Calculated properties

* VBe₈Si₇As₁₂P₄ (space group P1): DFT (r2SCAN) ΔE_f -0.30 eV/atom
* BaTb₂PdO₅ (space group P4/mbm), neutral vacancy on the oxygen sublattice: DFT (r2SCAN) (remark: 4f moments left out) vacancy-induced change in total magnetic moment 0.00 μB
* KGdCuO₃ (space group P2₁/m): r2SCAN+U+rVV10 crystallographic density D_x 5.71 g cm⁻³, ΔE vs. competing phases 128 meV per atom
* NdCo₄Ga (space group P6/mmm): DFT (r2SCAN) (remark: 4f moments left out) magnetic moment 0.00 μB/atom; vs measured: NdCo4Ga (alloy, P6/mmm): saturation moment per atom 1.117 μB (4 K, magnetisation to 9 T)
* In3GaN4 (space group Cm): DFT (r2SCAN) ΔE_f -0.19 eV/atom
* ordered Sr₀.₅Ca₀.₅AlSiN₃ (space group P1): DFT (r2SCAN) magnetic moment 0.00 μB/atom
* MAX-phase Hf₂AlC, (0001) slab: DFT (r2SCAN) surface energy γ 2.08 J/m2
* tetragonal CdP₂, silver replacing cadmium: the study of a defect (r2SCAN, against HSE06's band edges) formation energy of the defect with the Fermi level at mid-gap, under growth conditions that favour it 0.37 eV, mid-gap defect formation energy minimised over sites and allowed chemical potentials 0.37 eV
* CaCr4C4 (space group I4/m): DFT (r2SCAN) rigidity modulus 99 GPa, tensile modulus 253 GPa
* BaNi₂Al₉ (space group P6/mmm): DFT (r2SCAN) mean atomic volume 17.8 Å³ per atom
* CuZn(OH)₃Cl (space group P2₁/m): r2SCAN+U+rVV10 rigidity modulus 24 GPa, tensile modulus 61 GPa
* Mg₂CdSe₃ (space group Cc), germanium replacing cadmium: the study of a defect in HSE06 (with r2SCAN+rVV10's lattice and size correction) E_C − E_D (HSE06) 1.42 eV, deepest defect level from the nearest band edge (HSE06) 1.42 eV
* Y₂Mn₂O₇ (space group Fd3̄m): r2SCAN+U energy to create one oxygen vacancy on a crystal facet -0.97 eV
* Pt7Ge (space group Fm-3m), (111) surface: DFT (r2SCAN) surface energy γ 1.48 J/m2
* karrooite (MgTi₂O₅) (space group Cmcm): DFT (r2SCAN) calculated smallest valence-to-conduction band separation at the same k-point 3.30 eV; vs measured: band gap 3.6 eV (298 K)
* V₂Ru₃Be (space group P4/mmm), (103) slab: DFT (r2SCAN) surface energy γ 2.89 J/m2
* Ba₂In₂O₅ (space group P2₁/c): DFT (r2SCAN) rigidity modulus 11 GPa, tensile modulus 30 GPa
* α-SrTa₂O₆: r2SCAN (on a learned potential's structures, which DFT didn't relax again where its forces were small, with any size correction from that potential's own relaxations) (remark: here with no correction for the supercell's size) migration energy for vacancy-mediated O diffusion along the most favorable pathway 1.13 eV
* SrAl2Ge2 (space group P-3m1): r2SCAN+rVV10 magnetic moment 0.00 μB/atom
* MgSi (space group P2₁/m): DFT-LDA mean atomic volume 18.2 Å³ per atom
* Nb4AlC3 (space group P63/mmc): DFT (r2SCAN) ΔE_f -0.65 eV/atom
* Nb₃SnH (space group Ama2): DFT (r2SCAN) magnetic moment 0.00 μB/atom
* BaSb₂O₆ (space group P3̄1m): r2SCAN+rVV10 crystallographic density D_x 5.63 g cm⁻³, ΔE vs. competing phases -132 meV per atom, cohesive energy (E_coh) 4.90 eV/atom
* Sm2As4O9 (space group P-1): DFT (r2SCAN) (remark: 4f moments left out) magnetic moment 0.00 μB/atom
* ScHf₃N₄ (space group Pm3̄m), oxygen at an interstitial site: DFT (PBEsol) (remark: sensitive to the k-mesh) binding energy of an extra oxygen atom to the host lattice 0.36 eV
* Y3Sn4 (space group Cmcm), (010) surface: DFT (r2SCAN) E_vac − E_F 3.59 eV
* Hf₂ZrC₂ (space group R3̄m): DFT (r2SCAN) ΔE_f -0.88 eV/atom
* AgCuAl₂Te₄ (space group I4̄): r2SCAN+rVV10 ΔE_f -0.39 eV/atom
* In₃₆ReTe₁₈Se₁₇ (space group P3m1): r2SCAN+rVV10 K_0 29 GPa
* NdIr₂ (space group Fd3̄m), (100) slab: DFT (PBEsol) E_vac − E_F 3.82 eV
* MnFeGe (space group P3m1): DFT (r2SCAN) crystallographic density D_x 7.59 g cm⁻³, ΔE vs. competing phases 114 meV per atom, cohesive energy (E_coh) 3.97 eV/atom, DOS(E_F) 0.43 per eV per atom
* Ba₄Cu₂Sc₂O₉ (space group Pmmm), (100) slab: DFT (r2SCAN) surface energy γ 0.96 J/m2